{"compound": "S₄SnZr", "space_group": "P3̄m1, trigonal", "system": "in the TiSnS₄ lattice", "method": "PBE+D3(BJ)", "mean nearest-neighbour (NN) spacing [angstrom]": 2.538, "mean distance d_avg of the 6 nearest atoms from the Zr site [angstrom]": 2.533}
{"compound": "Ba2CeRuO6", "space_group": "Fm-3m", "method": "PBEsol", "volume per atom [Å^3/atom]": 15}
{"compound": "Br₆CdSn", "system": "2D sheet", "method": "PBE", "remark": "doubtful", "hole effective mass (harmonic mean over directions) [m_0]": 2.189}
{"compound": "BiNbO₆Pb₂", "space_group": "Amm2, orthorhombic", "system": "(010)-plane biaxial strain: -2%", "method": "RPBE", "remark": "doubtful: it relaxed to a cell whose proportions differ from the given one's by over 8%", "E(ε) − E(0) [meV/atom]": 3.459, "mean in-plane stress (negative in compression) [GPa]": -1.454}
{"compound": "2H-AsIn", "system": "(112̄0)-plane biaxial strain: -0.5%", "method": "PBEsol", "remark": "without LO-TO splitting", "top zone-centre optical mode [cm⁻¹]": 212, "experiment": "AsIn (P63mc): highest zone-centre phonon 217.2 cm⁻¹ (nanostructure, 78 K, Raman scattering)"}
{"compound": "CdMgSe₁₀Zn₈", "space_group": "P3m1, trigonal", "system": "(101̄0)-plane biaxial strain: +3%", "method": "r²SCAN", "electron band mass [m_0]": 0.13}
{"compound": "MoS₂Se₂W", "space_group": "Pm, monoclinic", "system": "(001)-plane biaxial strain: +3%", "method": "rev-vdW-DF2", "volume per atom [Å^3/atom]": 20}
{"compound": "B2 AlIr", "space_group": "Pm-3m", "system": "on the lattice of AlCu", "method": "PBEsol", "mean carrier speed at the Fermi energy [10⁵ m/s]": 4.915}
{"compound": "high tridymite (O₂Si)", "system": "under uniaxial strain of +2.4% in the [112̄0] direction", "method": "PBEsol", "E(ε) − E(0) [meV/atom]": 4.371, "axial stress under uniaxial loading (tensile positive) [GPa]": 3.440}
{"compound": "Mg₂O₆SiTi", "space_group": "Cm, monoclinic", "method": "rigid-ion Morse (force field)", "volume per atom [Å^3/atom]": 11}
{"compound": "AlLiMg₆O₈", "space_group": "P4/mmm, tetragonal", "method": "PBE", "volume per atom [Å^3/atom]": 9}
{"compound": "C₂SiZr", "space_group": "R3m, rhombohedral", "system": "under uniaxial strain of +0.8% in the [0001] direction", "method": "PBEsol", "lowest optical phonon frequency at Γ (imaginary shown as negative) [cm⁻¹]": 128.5}
{"compound": "BiI₂S₂Sb", "space_group": "Pmn2₁, orthorhombic", "system": "under uniaxial strain of +1% in the [100] direction", "method": "LDA", "E(ε) − E(0) [meV/atom]": 0.393, "axial stress under uniaxial loading (tensile positive) [GPa]": 0.443}
{"compound": "RuFe5Pt2", "space_group": "Cmmm", "method": "PBE", "volume per atom [Å^3/atom]": 13}
{"compound": "N₄Nb₃Ta", "space_group": "P6̄m2, hexagonal", "method": "r²SCAN", "average DOS within approximately ±0.2 eV of the Fermi level [states/eV per atom]": 0.176}
{"compound": "CrGeSeTe", "space_group": "R3m", "method": "MACE-MPA-0 (machine-learned potential)", "shear modulus (VRH average) [GPa]": 13.50, "E_VRH [GPa]": 36.96, "elastic stiffness coefficient c11 [GPa]": 86.43, "elastic stiffness coefficient c12 [GPa]": 38.49, "elastic stiffness coefficient c13 [GPa]": 34.17, "elastic stiffness coefficient c33 [GPa]": 51.84}
{"compound": "HfSSe", "space_group": "P3̄m1, trigonal", "system": "under an applied pressure of 2 GPa", "method": "LDA", "remark": "doubtful: the gap is so narrow that the bands may be crossed or inverted", "computed band gap [eV]": 0.0}
{"compound": "BiCuOTe", "space_group": "P4/nmm, tetragonal", "system": "(001)-plane biaxial strain: -0.5%", "method": "PBE", "volume per atom [Å^3/atom]": 20}
{"compound": "Al₃Co₂CuW₂", "space_group": "Pmmm, orthorhombic", "system": "under an applied pressure of 8 GPa", "method": "PBEsol", "average DOS within approximately ±0.2 eV of the Fermi level [states/eV per atom]": 0.738}
{"compound": "BInP₂", "space_group": "P3m1, trigonal", "method": "PBE", "volume per atom [Å^3/atom]": 18}
{"compound": "CrN₂Zr", "space_group": "P6̄m2, hexagonal", "method": "revPBE", "remark": "not the ground state; doubtful: it includes the strain energy of another functional's geometry", "ΔHf [eV/atom]": -0.8}
{"compound": "I₆Pb₂Zn", "space_group": "P3m1, trigonal", "method": "PET-OMat-S (machine-learned potential)", "remark": "doubtful: it includes the strain energy of another functional's geometry", "ΔHf [eV/atom]": -0.7}
{"compound": "NSiTi", "space_group": "I4̄m2, tetragonal", "method": "PBE", "volume per atom [Å^3/atom]": 11}
{"compound": "O₄Sn₃Zn", "space_group": "Pm3̄m, cubic", "method": "r²SCAN", "average DOS within approximately ±0.2 eV of the Fermi level [states/eV per atom]": 0.198}